Simulation summary

formula  symmetry  system  measured  functional  remark  result
RuPt2AgAl2  P-4m2  -  -  mBEEF  -  calculated energy gap 0.00 eV
BaZnGa₃  I4̄m2, tetragonal  -  -  HSE  -  formation energy from the elements -0.43 eV/atom
ZrVS₄  P2/m, monoclinic  -  -  rVV10  -  average Zr-site bond length (6 nearest neighbors) 2.559 Å
NaBiW₂O₈  I4̄, tetragonal  -  NaBiW2O8 (alloy, I41/a): band gap 3.5 eV (300 K, optical transmission)  HSE  -  calculated minimum direct energy gap 4.816 eV
Sc₄Nb₃VSi₄  I4̄2m, tetragonal  -  -  r²SCAN  -  formation energy from the elements -0.69 eV/atom
Sc₄HfTiIr₆  C2/m, monoclinic  -  -  rev-vdW-DF2  doubtful: it includes the strain energy of another functional's geometry  enthalpy of mixing ΔH_mix from the Cmmm end members Sc₂HfIr₃ and Sc₂TiIr₃ 3.897 meV per atom
V2Al3  C2/m  +1% uniaxial strain along [001]  -  PET-OMAD-S (machine-learned potential)  -  volume 14.3 Å³ per atom
CsLiSnBr₄Cl₂  C2, monoclinic  -  -  rev-vdW-DF2  -  largest normal-mode wavenumber at the simulation cell's Brillouin-zone center 301.4 1/cm; enthalpy of mixing ΔH_mix from the P312 end members CsLiSnCl₆ and CsLiSnBr₆ -2.082 meV per atom